DFT results

GaIn4P2Sb3 (space group #160), (0001) plane strained biaxially by -2% by SevenNet-l3i5+D3(BJ) (machine-learned potential) => volume 29.0 Å³ per atom
W5TaTi2 (space group #12), (001) plane strained biaxially by +1.5% by PBEsol+DMFT => largest lasting moment of a d shell in the paramagnet 0.136 μB, largest instantaneous moment of a d shell 1.594 μB, mass enhancement of the quasiparticles 1.065
K3PSe3S (space group #8) by HSE06 => computed band gap 3.38 eV
Mg4Si3GeN8 (space group #1) by HSE06 (remark: doubtful: it includes the strain energy of another functional's geometry) => energy of mixing from MgSiN2 and MgGeN2 in the Pna21 structure 3.742 meV/atom
ZrHfLa2O7 (space group #8) by PBEsol => shear modulus (Hill average) 23.75 GPa, Young's modulus (Hill average) 66.15 GPa, highest zone-centre vibration of the computed cell 778.9 cm⁻¹, energy of mixing from La2Zr2O7 and La2Hf2O7 in the C2/m structure -0.015 meV/atom, Poisson's ratio (Hill average) 0.393, longitudinal speed of sound in a polycrystal 4.904 km/s
VTi3Zr2O2 (space group #44) by HSE06 => formation energy -1.41 eV per atom
GaSc2N3 (space group #59), in the Sc2AlN3 lattice by PBEsol => computed smallest direct gap 0.620 eV
InGa3As2Sb2 (space group #25) by PET-OMAD-S (machine-learned potential) (remark: without LO-TO splitting) => highest zone-center phonon 237 cm⁻¹
SnCdK2S4 (space group #5) by r²SCAN => electron effective mass 0.38 electron masses
Cd4SeO3 (space group #215) by M06-SX => computed band gap 0.55 eV
Ti2HfBi (space group P4/mmm) by HSE12s => computed band gap 0.00 eV
Cd3ZnO2S2 (space group #5) by PBEsol => electron effective mass 0.07 electron masses
ZnMgTe2 (space group #115), ε_biax = +1.5% in the (100) plane, all other strains zero by PBEsol => computed smallest direct gap 1.380 eV
IrCo3Nb4 (space group #139) by LDA => density of states within about 0.2 eV of the Fermi level 0.917 states/eV per atom
Zn2Nb (space group #191) by HSE06 => elastic constant C13 80.09 GPa, elastic constant C33 271.6 GPa, elastic constant C44 111.9 GPa, Poisson's ratio (Hill average) 0.209, longitudinal speed of sound in a polycrystal 5.876 km/s, transverse speed of sound in a polycrystal 3.563 km/s
GeTe (space group #63) by r2SCAN+rVV10 => volume 30.8 Å³ per atom; vs measured: GeTe (Fm-3m): volume 27.16 Å³/atom (diffraction)
Pb2AuNi (space group #164), ε_biax = -3.6% in the (10-10) plane, all other strains zero by HSE06 => density of states within about 0.2 eV of the Fermi level 0.397 states/eV per atom, mean Fermi velocity 9.739 10⁵ m/s, energy relative to the unstrained cell 33.15 meV/atom, mean in-plane stress, positive in tension -7.791 GPa
Ir4ScSr (space group #216) by PET-OMat-S (machine-learned potential) => lowest optical phonon at the zone centre (negative if imaginary) 56.10 cm⁻¹
ZnAu5La (space group #119) by r²SCAN => formation energy -0.54 eV per atom
LuS2 (space group #12) by r²SCAN => volume 21.6 Å³ per atom
Be5STe4 (space group #160) by PBEsol => computed band gap 1.54 eV
Al7P4SbAs2 (space group P1) by PBEsol => hole mass (harmonic mean over directions) 0.309 m_e, shear modulus (Hill average) 40.93 GPa, Young's modulus (Hill average) 104.2 GPa, highest zone-centre vibration of the computed cell 423.5 cm⁻¹, energy of mixing from Al7P4Sb3 and Al7P4As3 in the R3 structure 4.600 meV/atom, Poisson's ratio (Hill average) 0.274
Cd2HgSTe2 (space group #5) by r²SCAN (remark: without LO-TO splitting) => highest zone-center phonon 247 cm⁻¹
Si3SnO6 (space group #166) by r²SCAN (remark: without LO-TO splitting) => highest zone-center phonon 834 cm⁻¹